First-principles data

[HSE06] rhombohedral lead selenide in R3: calculated bandgap energy = 1.1 eV; vs lab value: PbSe (Fm-3m): band gap 0.27 eV (approximate)
[HSE06] orthorhombic sodium superoxide in Pnnm: calculated bandgap energy = 2.6 eV
[HSE06] triclinic CuOsF6 in P-1: calculated bandgap energy = 1.8 eV
[HSEsol] tetragonal Li5GaSe4 in I-42m: calculated bandgap energy = 3.1 eV; vs lab value: Li5GaSe4 (monoclinic Li5GaS4-type, P21/m): band gap 3.2 eV (powder, diffuse reflectance spectroscopy)
[PBE] orthorhombic RbFeSi2O6 in Fdd2: calculated bandgap energy = 2.0 eV
[r2SCAN+rVV10] trigonal BiCmCl6 in P-3: calculated bandgap energy = 3.8 eV
[DD-r2SCANH with spin-orbit coupling] Ba4P2O in Cmce: calculated bandgap energy = 1.9 eV
[HSE06] Ba2PbCl6 in P31c: calculated bandgap energy = 4.8 eV